Calculated properties

LDA gives hexagonal Co3 Ge1 Si2 Ti3 (P-62m) a unit-cell edge length a of 5.926 Å, a lattice parameter c of 3.707 Å, a crystallographic density Dx of 6.615 g/cm3 and an average nearest-neighbor distance ⟨dNN⟩ of 2.375 Å.
PBE predicts that tetragonal Br6 Cs2 Pb1 Sn1 (P4/mmm) ((110) in-plane biaxial strain of -1.2%) has a unit-cell edge length a of 5.960 Å, a lattice parameter c of 11.77 Å, a crystallographic density Dx of 4.255 g/cm3, an average nearest-neighbor distance ⟨dNN⟩ of 3.194 Å, a distance from cesium to the closest atom in its first coordination shell of 4.160 Å and a maximum first-shell bond length around cesium of 4.263 Å.
LDA predicts that trigonal Pt1 Sn2 Zn1 (P-3m1) has a unit-cell edge length a of 4.273 Å, a lattice parameter c of 5.111 Å, a crystallographic density Dx of 10.23 g/cm3 and an average nearest-neighbor distance ⟨dNN⟩ of 2.642 Å.
PBE gives hexagonal N3 Nb2 Ta1 (P-6m2) a unit-cell edge length a of 2.958 Å, a lattice parameter c of 8.665 Å, a crystallographic density Dx of 10.34 g/cm3 and an average nearest-neighbor distance ⟨dNN⟩ of 2.233 Å.
PBE gives rhombohedral ordered In0.75Al0.25As (R3m) ((0001) in-plane biaxial strain of -1.5%) a unit-cell edge length a of 4.230 Å, a lattice parameter c of 42.46 Å, a crystallographic density Dx of 5.082 g/cm3, an average nearest-neighbor distance ⟨dNN⟩ of 2.581 Å, a distance from arsenic to the closest atom in its first coordination shell of 2.476 Å and a maximum first-shell bond length around arsenic of 2.684 Å.
PBEsol gives a nanosheet of ordered Hf0.5Zr0.5SnSe4 a unit-cell edge length a of 7.408 Å, a cell length b of 13.34 Å, an average nearest-neighbor distance ⟨dNN⟩ of 2.675 Å and a z_max − z_min of the atomic positions of 3.190 Å.
PBEsol predicts that a nanosheet of Mo1 S6 W2 (+1.6% in-plane uniaxial strain perpendicular to the shortest lattice vector) has a unit-cell edge length a of 3.133 Å, a cell length b of 16.59 Å, an average nearest-neighbor distance ⟨dNN⟩ of 2.396 Å, a z_max − z_min of the atomic positions of 3.121 Å, a distance from sulfur to the closest atom in its first coordination shell of 2.393 Å and a maximum first-shell bond length around sulfur of 2.413 Å.
Experiment gives CoAl (Pm-3m) a = 2.86 Å and a density of 6.04 g/cm³ (cubic, theoretical density). PBEsol gives B2 CoAl (Pm-3m) a unit-cell edge length a of 2.823 Å, a crystallographic density Dx of 6.343 g/cm3, an average nearest-neighbor distance ⟨dNN⟩ of 2.445 Å, a distance from aluminum to the closest atom in its first coordination shell of 2.445 Å and a maximum first-shell bond length around aluminum of 2.445 Å.